Simulation summary

crystal & symmetry & system & functional & remark & computed band gap E_g [eV] & experiment \\
\hline
Rb2GeSnIBr5 & Pmmm & - & revPBE+D3(BJ) & - & 0.21 & - \\
high quartz (SiO2) & - & - & GGA-PBE & - & 6.71 & SiO2 (phase not stated): band gap = 9.0 eV (indirect) \\
Ni2PdSn & Fm-3m & - & PW91 & - & 0.00 & - \\
Cd3Zn3STe5 & Cm & (001)-plane biaxial strain: -1% & LDA & - & 0.66 & - \\
CoPd2Si6 & Immm & under 2.5 GPa pressure & WC & - & 0.00 & - \\
Fe2Co3Ni3 & P-4m2 & (001)-plane biaxial strain: -3% & GGA-PBE & - & 0.00 & - \\
MgZn4O5 & R3m & - & mBJ & - & 2.72 & Mg0.2Zn0.8O (wurtzite, P63mc): band gap = 3.58 eV (film, 300 K, UV-Vis transmittance and reflectance) \\
K2LiVS4 & Fddd & - & HSE & - & 2.57 & - \\
AlBN2 & Cm & (100)-plane biaxial strain: +1.6% & GGA-PBE & - & 2.75 & - \\
ZrMo2O8 & - & two-dimensional (2D) nanosheet, strained +2% along both in-plane axes & LDA & - & 3.07 & - \\
Hf2S3Se & P3m1 & (0001)-plane biaxial strain: -1.5% & GGA-PBE & - & 0.34 & - \\
TiGeO4 & Pmn21 & - & GGA-PBE & - & 1.56 & - \\
TaNbW2Se8 & Pm & - & WC & - & 0.00 & - \\
WO3 & Pm-3m & (110)-plane biaxial strain: -3% & GW (G0W0 from PBE) & - & 0.95 & unstrained WO3 (P21/c): band gap = 2.8 eV (approximate) \\
CoCdB2 & Amm2 & under 2.5 GPa pressure & GGA-PBEsol & - & 0.00 & - \\
ScInN2 & P3m1 & (0001)-plane biaxial strain: -0.75% & WC & - & 1.43 & - \\
ZrHfO4 & P-4m2 & lattice parameters set to ZrTiO4 values & HSE & - & 6.09 & - \\
TaNbO5 & Cmcm & at 4 GPa & HSE06@PBE & - & 3.45 & - \\
YOCl & - & two-dimensional (2D) nanosheet & RPBE & - & 5.20 & - \\
HfVSe2Te2 & - & two-dimensional (2D) nanosheet & HSE & - & 0.00 & - \\
Ta10Ge3Si3 & Fmm2 & - & GGA-PBEsol & - & 0.00 & - \\
YSc2In3N6 & C2/m & - & MS2 & - & 0.30 & - \\
WMoS2Te2 & P3m1 & - & r2SCAN+rVV10 & - & 0.59 & - \\
ZnFePBr & - & two-dimensional (2D) nanosheet & GGA-PBEsol & not the ground state & 0.00 & - \\
HfZrTi2O8 & C222 & - & PW91 & - & 2.24 & - \\
anatase-type ZrO2 & - & -1.5% strain applied along the [001] axis & GW (G0W0 from PBEsol) & - & 5.66 & unstrained ZrO2 (phase not stated): band gap = 5.8 eV (indirect) \\
NaS2 & I-42d & - & RPBE+D3 & - & 2.03 & - \\
In2GaAlN4 & C2 & - & r²SCAN & - & 1.36 & - \\
Mg2GeZnS4 & P4mm & - & r²SCAN & - & 0.00 & - \\
anatase TiO2 & I41/amd & - & GGA-PBEsol & - & 2.07 & band gap = 3.2 eV (anatase) \\
WS3 & P6/mmm & under 4 GPa pressure & GGA-PBE & - & 0.00 & - \\
SnWO5 & Pmn21 & -2.4% uniaxial strain along [001] & GGA-PBEsol & - & 0.69 & - \\